Calculated properties

## hexagonal AlBN2 [No. 187], at a pressure of 1 GPa
r2SCAN+D3(BJ) results
average volume per atom: 11.8 Å^3/atom

## ZB indium(III) phosphide, under biaxial strain of -1.2% in the (001) plane
GFN1-xTB (tight binding) results
strain energy per atom: 1.872 meV atom⁻¹
mean in-plane stress σ∥ (positive = tensile): -0.954 GPa

## orthorhombic GeSc2Te4 [No. 66]
PBEsol results
mass per unit volume: 5.688 g/cm³
mean NN distance: 2.884 Å
a-axis length: 8.298 Å
cell length b: 11.56 Å
lattice parameter c: 8.194 Å

## rhombohedral RbLuSe2 [No. 166], ε_[0001] = +1.5%, uniaxial
PBEsol results
average volume per atom: 29.1 Å^3/atom
lab value: unstrained RbLuSe2 (R-3m): volume 29.06 Å³/atom (153 K, diffraction)

## cubic TmMn12Fe [No. 226]
PBE results
a-axis length: 11.08 Å

## orthorhombic WCr2B3 [No. 38], under biaxial strain of +2% in the (001) plane
PBE results
density of states within about 0.4 eV of the Fermi energy: 0.670 states/eV per atom
strain energy per atom: 13.04 meV atom⁻¹
mean in-plane stress σ∥ (positive = tensile): 11.06 GPa

## tetragonal Ga5P2As2Sb [No. 119], in the In5P2As2Sb lattice
HSE06+D3(BJ) results
calculated VBM–CBM gap: 0.00 eV

## monoclinic Cd6ZnSTe6 [No. 8], under biaxial strain of -0.5% in the (100) plane
PBEsol results
me*: 0.06 m_e

## tetragonal strontium hafnium selenide [No. 99]
SevenNet-l3i5+D3(BJ) (machine-learned potential) results
remark: without LO-TO splitting
highest phonon wavenumber at q = 0 (without LO–TO splitting): 243 cm^-1

## rhombohedral BTO, under biaxial strain of +3% in the (0001) plane
rigid-ion Morse (force field) results
remark: doubtful
average volume per atom: 13.4 Å^3/atom
lab value: unstrained BaTiO3 (R3m): volume 12.84 Å³/atom (diffraction)

## rhombohedral Cd2TiSnO6 [No. 146]
mBJ results
remark: doubtful
me*: 0.60 m_e

## rhombohedral manganese sesquioxide [No. 167], magnetic moments reversed on every other (10-10) plane
PBEsol results
mass per unit volume: 5.340 g/cm³
mean NN distance: 1.868 Å
lab value: Mn2O3 (α, Ia-3): density 4.89 g/cm³ (298 K)

## cubic cadmium indium selenide [No. 227], in the CdIn2S4 lattice
PBE results
remark: doubtful
orientationally averaged electronic relative permittivity εr,∞: 8.882
mean long-wavelength refractive index: 2.980

## trigonal PbSiBi2 [No. 156]
PET-MAD-S 1.6 (machine-learned potential) results
formation energy: 0.37 eV/atom

## orthorhombic ZrTa3Si4 [No. 25]
LDA results
remark: doubtful: it relaxed to a cell whose proportions differ from the given one's by over 8%
formation energy: -0.37 eV/atom

## trigonal Li2MnN2 [No. 164]
SevenNet-l3i5 (machine-learned potential) results
lowest zone-center optical phonon frequency (negative if imaginary): 272.9 cm^-1

## orthorhombic Sr2Hf2SiCl5 [No. 71], (010) biaxial strain, ε∥ = +1%, ε⊥ = 0
PBE results
remark: doubtful
density of states within about 0.2 eV of the Fermi energy: 0.263 states/eV per atom

## tetragonal Fe2CoPd [No. 123], in the Fe2CoNi lattice
LDA results
net spin moment: 1.78 μB/atom

## rhombohedral BiFeO3 [R3c], -0.8% uniaxial strain along [0001]
PBE results
remark: not the ground state
average volume per atom: 12.3 Å^3/atom
lab value: unstrained BiFeO3 (R3c): volume 12.46 Å³/atom (298 K, diffraction)

## tetragonal Ti5C2N3 [No. 139], (110) biaxial strain, ε∥ = +1%, ε⊥ = 0
PBEsol results
mean NN distance: 2.119 Å
minimum first-shell distance around C: 2.119 Å
maximum distance from C to its first-shell neighbors: 2.148 Å

## tetragonal Sr2HfSnO6 [No. 87], ε_[110] = +2%, uniaxial
LDA results
calculated VBM–CBM gap: 4.29 eV

## tetragonal CaNi2As2 [No. 139]
PBEsol results
average volume per atom: 16.1 Å^3/atom

## cubic BaPt2 [No. 227]
PBE results
bulk elastic modulus: 103 GPa

## InGaAsSb [Pmm2], +2.4% biaxial strain in the (100) plane, other dimensions held
PBEsol results
strain energy per atom: 12.53 meV atom⁻¹
mean in-plane stress σ∥ (positive = tensile): 2.791 GPa

## rhombohedral HgZnSeTe [No. 160], under biaxial strain of -2% in the (10-10) plane
SevenNet-l3i5 (machine-learned potential) results
strain energy per atom: 4.466 meV atom⁻¹
mean in-plane stress σ∥ (positive = tensile): -1.180 GPa

## orthorhombic La4Mn3NiSi4 [No. 25]
PBEsol results
density of states within about 0.4 eV of the Fermi energy: 0.927 states/eV per atom
electron spin polarization in an energy window around EF: -31.78 %
maximum local spin moment: 1.656 μ_B

## trigonal Ga4TeSe2S [No. 156], P3m1 ordering, 25% unlike pairs
PBE+D3(BJ) results
average volume per atom: 25.2 Å^3/atom

## trigonal Sn3S5Se [No. 156]
PBE+D3(BJ) results
hole effective mass mh* harmonically averaged over directions: 0.550 m_e

## monoclinic MgZnSi2N4 [No. 4], ε_[100] = +0.8%, uniaxial
PBEsol results
a-axis length: 5.295 Å
cell length b: 5.017 Å
lattice parameter c: 6.328 Å
mass per unit volume: 3.989 g/cm³
mean NN distance: 1.822 Å
minimum first-shell distance around Mg: 2.056 Å

## In3GaTeSe3 [P3m1]
PBE+D3(BJ) results
a-axis length: 4.049 Å
lattice parameter c: 16.59 Å
mass per unit volume: 5.488 g/cm³
mean NN distance: 2.655 Å
minimum first-shell distance around Te: 2.674 Å
maximum distance from Te to its first-shell neighbors: 2.674 Å

## hexagonal zinc telluride [No. 186]
HSE06@PBE results
calculated VBM–CBM gap: 1.92 eV
lab value: ZnTe (zinc blende, F-43m): band gap 2.25 eV

## MgCdTe2 [P-4m2]
SevenNet-l3i5 (machine-learned potential) results
remark: without LO-TO splitting
highest phonon wavenumber at q = 0 (without LO–TO splitting): 228 cm^-1